First-principles data

When a free-standing 2D crystal of trigonal In2TeSe (space group P-3m1) (1-layer) is calculated with GW (G0W0 from HSE06), the calculated band gap is 2.64 eV.
When a neutral Ru-on-Yb antisite in YbRu2P2 (space group I4/mmm) (25-atom cell) is calculated with HSE06, the DOS near EF (about ±0.4 eV) is 0.328 states/eV per atom.
We ran r2SCAN on tetragonal Zn2Pd9W (space group P4/mmm) and found that its unit-cell parameter a is 3.872 angstrom and its lattice constant c is 11.74 angstrom.
When a neutral Al vacancy in AlB4P3As2 (space group R3m) (70-atom cell, from the pure elements) is calculated with HSE06 (remark: doubtful: it includes the strain energy of another functional's geometry), the formation energy E_f is 0.97 eV.
When the (110) facet of monoclinic AuLa2P2O (space group C2/m) (11.9-Å-thick slab) is calculated with HSE06 (remark: doubtful: it includes the strain energy of another functional's geometry), the surface energy γ is 1.11 J/m^2.
When the point defect Pb_Nb (12-fold site) in tetragonal Nb5Te4 (space group I4/m) (1-in-15 replacement) is calculated with PET-OMAD-S (machine-learned potential), the substitution energy is 2.45 eV.
When hexagonal CoWGe (space group P-62m) is calculated with PBEsol (remark: without LO-TO splitting), the highest Γ-point phonon frequency is 309 cm^-1.
We ran LDA on the (010) facet of monoclinic CdGePAs (space group Cc) (12.4-Å-thick slab) and found that its CBM depth below vacuum is 4.60 eV.
When the point defect Sn_In (site 1 of 5) in orthorhombic In7AgBa2 (space group C222) (1-in-21 replacement) is calculated with PET-OMat-S (machine-learned potential), the substitution energy is -0.05 eV.
We ran HSE06 on orthorhombic SnSi3Ge4 (space group Fmm2) and found that its calculated largest energy gap near the Fermi level is 1.007 eV and its calculated E_gap (HOMO-LUMO) is 1.007 eV.
When orthorhombic MoPAs (space group Cmc2_1) is calculated with MACE-MPA-0 (machine-learned potential), the frequency of the lowest Γ-point optical mode (negative values denote imaginary frequencies) is 124.1 cm^-1.
When tetragonal Sn2RhIr3Sc6 (space group I4mm) is calculated with PBEsol, the DOS near EF (about ±0.4 eV) is 0.476 states/eV per atom and the enthalpy of mixing ΔH_mix from the P4/mmm end members Sc3Ir2Sn and Sc3Rh2Sn is -2.038 meV atom⁻¹.
When the (10-10) facet of hexagonal Al6IrSi2 (space group P-62m) (11.5-Å-thick slab) is calculated with mBEEF (remark: doubtful: it includes the strain energy of another functional's geometry), the surface energy γ is 0.85 J/m^2.
We ran PBEsol on the neutral point defect V_Ir in tetragonal Cu2IrMg (space group P4/mmm) (32-atom simulation cell, with respect to the elemental phases) and found that its formation energy E_f is 1.15 eV.
We ran PBEsol on the (311) surface of Pu3Ga (space group Pm-3m) (4.0 Å film) (remark: not the ground state) and found that its mean distance to the closest neighbouring atom is 3.000 angstrom, its film thickness measured between the outermost atomic centers is 2.885 angstrom and its shortest interatomic distance is 2.986 angstrom.
When orthorhombic W3Nb5 (space group Cmmm) is calculated with r2SCAN, the calculated density is 12.37 g/cm³, the mean distance to the closest neighbouring atom is 2.793 angstrom, the unit-cell parameter a is 9.174 angstrom, the b is 9.211 angstrom, the lattice constant c is 3.228 angstrom and the mean interatomic distance between niobium and its 8 nearest neighbouring atoms is 2.813 angstrom.
When Ga substituting for In in Sc2InSe (space group R-3m) (1 in 7) is calculated with r2SCAN, the DOS near EF (about ±0.4 eV) is 0.461 states/eV per atom.
We ran SG4 on the point defect Au_Pd in trigonal Al3Pd2PtZr3 (space group P31m) (1-in-6 replacement) and found that its DOS near EF (about ±0.4 eV) is 0.645 states/eV per atom.
We ran HSE12s on the (001) facet of tetragonal ZnRu2O6 (space group P4_2/mnm) (9.1-Å-thick slab) and found that its ionization energy is 6.18 eV.
We ran HSE06 on tetragonal ZnNi2Sc (space group P4/mmm) and found that its DOS near EF (about ±0.2 eV) is 0.244 states/eV per atom.
When the (10-10) facet of hexagonal InRhY (space group P-62m) (19.2-Å-thick slab) is calculated with vdW-DF3-opt1 (remark: doubtful: it includes the strain energy of another functional's geometry), the surface energy γ is 1.43 J/m^2.
We ran r2SCAN on the (110) facet of tetragonal Al2Co3Ti (space group P4/mmm) (4.1-Å-thick slab) and found that its net spin moment is 0.31 Bohr magnetons per atom.
When Cd substituting for Ti (10-fold site) in Ti3Cu4 (space group I4/mmm) (1 in 15) is calculated with r2SCAN+rVV10, the DOS near EF (about ±0.4 eV) is 0.492 states/eV per atom, the spin polarization near the Fermi level is 1.11 %, the total spin magnetic moment of the cell is 0.916 Bohr magnetons and the largest local spin magnetic moment μ_spin is 0.192 Bohr magnetons.
When monoclinic Zn5Mg3O8 (space group Pm) is calculated with HSE06@PBE, the calculated largest energy gap near the Fermi level is 3.115 eV and the calculated E_gap (HOMO-LUMO) is 3.115 eV.
We ran PBEsol on trigonal AlCoIr2 (space group P3m1) and found that its frequency of the lowest Γ-point optical mode (negative values denote imaginary frequencies) is 75.22 cm^-1.
We ran EV93 on the (110) facet of tetragonal BiRuSc2 (space group P4/mmm) (6.9-Å-thick slab) (remark: doubtful) and found that its DOS near EF (about ±0.2 eV) is 0.755 states/eV per atom.
We ran HSE06+D3 on a sheet of Ca2PbBr6 (space group C2/m) (2 layers) and found that its energy of cleavage is 0.13 J/m^2.
We ran HSE03 on the (110) facet of tetragonal RuTi3 (space group P4/mmm) (8.6-Å-thick slab) (remark: doubtful: it includes the strain energy of another functional's geometry) and found that its surface energy γ is 2.03 J/m^2.
When monoclinic Co2Sr2O5 (space group Cm) is calculated with vdW-DF2, the DOS near EF (about ±0.4 eV) is 0.605 states/eV per atom, the spin polarization near the Fermi level is -50.24 % and the largest local spin magnetic moment μ_spin is 1.727 Bohr magnetons. In experiments on SrCoO2.5 (Ima2), the ordered moment is 3.12 μB (for Co, give or take 0.13, the larger of two, on the octahedral site, at 10 K, by neutron diffraction, on a powder).
We ran r2SCAN on the neutral point defect Pt_Pd in tetragonal Pd2Pt5Sc (space group I4/mmm) (32-atom simulation cell, with respect to the elemental phases) and found that its formation energy E_f is 0.03 eV.
When orthorhombic PtNiTa (space group Pmmn) is calculated with MS-PBEl, the DOS near EF (about ±0.4 eV) is 0.628 states/eV per atom.
When a neutral B vacancy in NbPtB (space group Cmcm) (30-atom cell, from the pure elements) is calculated with r2SCAN, the formation energy E_f is 2.43 eV.